orthorhombic Mg2MnAl3 (space group Cmcm); DFT (r2SCAN); V/N 17.2 Å3/atom
orthorhombic Nb2AsP (space group Pmn2_1); DFT-PBEsol; V/N 16.6 Å3/atom
orthorhombic MnZr2O5 (space group Cmcm); r²SCAN+U; V/N 14.0 Å3/atom
rhombohedral Pb3PoS2 (space group R-3m); r²SCAN+rVV10; V/N 29.7 Å3/atom
hexagonal Mn2Ga2O5 (space group P6_3/mmc); r²SCAN+U; V/N 11.5 Å3/atom
La2Cu2O5 (space group Pbam); r²SCAN+U; V/N 12.5 Å3/atom [experiment: volume = 12.53 Å³/atom (diffraction)]
orthorhombic Ir2VO7 (space group Pna2_1); r²SCAN+rVV10; V/N 10.4 Å3/atom
orthorhombic B2As (space group Fddd); r²SCAN+rVV10; V/N 12.8 Å3/atom
orthorhombic Cr5B2 (space group Cmmm); DFT (r2SCAN); V/N 10.2 Å3/atom
CuCo3O5 (space group P3m1); r²SCAN+U; V/N 10.2 Å3/atom
tetragonal VCrGe2 (space group P4mm); DFT (r2SCAN); V/N 14.6 Å3/atom
MoBr3 (space group Fddd); r²SCAN+U+rVV10; V/N 29.1 Å3/atom [experiment: MoBr3 (Pmmn): volume = 28.70 Å³/atom (298 K, diffraction)]